Computed values

[DFT-r2SCAN] Mn5Si3-type Cr5Si3: volume = 12.5 A^3/atom; vs experiment: Cr5Si3 (I4/mcm): volume = 12.18 Å³/atom (diffraction)
[DFT-r2SCAN] tetragonal KCuMnS2 (potassium copper manganese sulfide) (I-4m2): volume = 20.4 A^3/atom
[r2SCAN+U+rVV10] Co2ClF3 (P42/m): volume = 13.4 A^3/atom
[DFT-HSE06] cubic In2O3: volume = 13.0 A^3/atom; vs experiment: volume = 12.94 Å³/atom (diffraction)
[r2SCAN+rVV10] orthorhombic CrZrSe3F (Pnma): volume = 20.8 A^3/atom
[DFT-r2SCAN] trigonal CaIn3Ge4 (calcium indium germanide) (P3m1): volume = 25.0 A^3/atom
[DFT-r2SCAN] cubic Fe3Ga3Ge4 (iron gallium germanide) (Im-3m): volume = 15.2 A^3/atom
[DFT-r2SCAN] monoclinic MoCoPt2 intermetallic (C2/m): volume = 14.1 A^3/atom
[r2SCAN+U] Fe3Si4O12 (P-1): volume = 12.2 A^3/atom
[DFT-r2SCAN] cubic ordered Sc0.75Al0.25N (P-43m): volume = 13.4 A^3/atom
[r2SCAN+rVV10] trigonal Ag2MnSe3S (P3m1): volume = 20.7 A^3/atom
[DFT-r2SCAN] YAl(BO3)2 (R-3): volume = 9.7 A^3/atom